Simulation summary

DFT-PBEsol gives the monoclinic TaMoGe2Si2 (100) surface (space group C2/m) (film thickness 4.1 Å) a work function of 4.46 eV.
r2SCAN+rVV10 predicts that the α-Zr (11-20) surface (film thickness 8.0 Å) has a work function of 3.15 eV. As measured, Zr (P63/mmc) has a work function of 3.9 eV (thermionic emission).
PBE+D3(BJ) predicts that a sheet of NbOSe (space group P63mc) (2 layers) (remark: doubtful) has a work function of 5.26 eV.
DFT (r2SCAN) predicts that the orthorhombic TiNbO4 (010) surface (space group Pnc2) (film thickness 4.7 Å) (remark: doubtful) has a work function of 4.46 eV.
optB88-vdW gives a sheet of PdTaNbS6 (space group Cm) (2 layers) a work function of 5.73 eV.
DFT-PBE predicts that the (100) surface of WVO4 (space group Cmmm) (10.0 Å film) has a work function of 4.58 eV.
revPBE predicts that a sheet of TaAsCl (space group R3m) (3 layers) (remark: doubtful) has a work function of 4.84 eV.
DFT-PBE gives the orthorhombic PtPdSi2 (100) surface (space group Pmn2_1) (film thickness 7.1 Å) a work function of 4.83 eV.
rev-vdW-DF2 gives a 2D form of tetragonal Fe2AsI (space group P4mm) (3 ML) (remark: doubtful) a work function of 5.33 eV.
DFT-PBEsol predicts that a (001)-oriented film of NiSi (with a thickness of about 11 Å) has a work function of 4.54 eV.
DFT (LDA) predicts that the (11-20) surface of CuCrS2 (space group R3m) (5.2 Å film) has a work function of 5.11 eV.
DFT (r2SCAN) predicts that the (100) surface of YSc2In2N5 (space group C2/m) (14.0 Å film) has a work function of 5.05 eV.
DFT (r2SCAN) gives the AuCu3-type LaBi3 (111) surface (film thickness 8.7 Å) a work function of 3.86 eV.
DFT-PBEsol predicts that the (111) surface of Mo (space group Im-3m) (8.1 Å film) has a work function of 4.12 eV. In experiments on it, the work function is 4.4 eV (single crystal, (111) face, thermionic emission).
DFT-PBEsol gives a (10-10)-oriented film of ordered Ga0.5Al0.5 (≈8-Å-thick layer, film plane {211} in the underlying cubic frame) a work function of 4.15 eV.
DFT (LDA) gives a 2D form of rhombohedral GeSb2Se4 (space group R3m) (1-layer) (remark: doubtful) a work function of 5.84 eV.